Calculated properties

Formula  Symmetry  Functional  Shear modulus [GPa]  Young's modulus [GPa]  Poisson ratio  Density [g/cm³]  Hydrostatic bulk modulus [GPa]  Universal anisotropy index  measured
rhombohedral NdOF  -  DFT (r2SCAN)  62.0  161  0.30  6.63  133  0.17  NdOF (phase not stated): density = 6.69 g/cm³
alpha-ZrI2  P21/m  r2SCAN+rVV10  15.9  39.9  0.25  5.94  23.2  5.6  -
YCoIn<sub>4</sub>Ga  P4/mmm  DFT (r2SCAN)  43.6  110  0.27  7.63  78.6  0.05  -
C<sub>2</sub>H<sub>3</sub>InO<sub>5</sub>  I-42d  r2SCAN+rVV10  10.1  28.0  0.38  3.17  38.9  7.7  -
DyPd2Sn  Fm-3m  DFT (r2SCAN)  23.8  66.9  0.41  10.7  121  0.01  -
Ti<sub>3</sub>NbIn<sub>2</sub>C<sub>2</sub>  P3m1  DFT (r2SCAN)  106  257  0.21  6.71  147  0.03  -
Y<sub>3</sub>Sc<sub>7</sub>  C2/m  DFT (r2SCAN)  28.6  71.6  0.25  3.47  47.9  1.1  -
CaInGe  P-62m  DFT (r2SCAN)  18.1  48.5  0.34  5.14  49.7  0.35  -
Mn<sub>2</sub>Co<sub>2</sub>RhPtAl<sub>2</sub>  P-4m2  DFT (r2SCAN)  90.1  232  0.29  9.33  182  1.1  -
Sc<sub>5</sub>Pt<sub>4</sub>In  P4/mmm  DFT (r2SCAN)  39.1  106  0.35  9.93  117  1.1  -
Pt7SnGe2  I4/mmm  DFT (r2SCAN)  58.2  160  0.37  16.5  208  0.48  -
ZrRhPtZn  I-4m2  DFT (r2SCAN)  70.4  188  0.34  12  191  0.97  -
SrNi2F6  P-31m  r2SCAN+U  28.8  77.1  0.34  4.24  77.9  1.1  -
Sc<sub>6</sub>MgIn  P4/mmm  DFT (r2SCAN)  36.7  91.1  0.24  3.57  58.2  0.50  -
CsZn4As3  P4/mmm, no. 123  DFT (r2SCAN)  23.7  59.0  0.24  5.52  37.3  0.60  -
orthorhombic Sb<sub>2</sub>Se<sub>3</sub>  Pnma  r2SCAN+rVV10  14.1  35.9  0.27  5.74  24.0  2.0  density = 5.81 g/cm³ (300 K), bulk modulus = 30 GPa (powder, pressure-volume equation of state)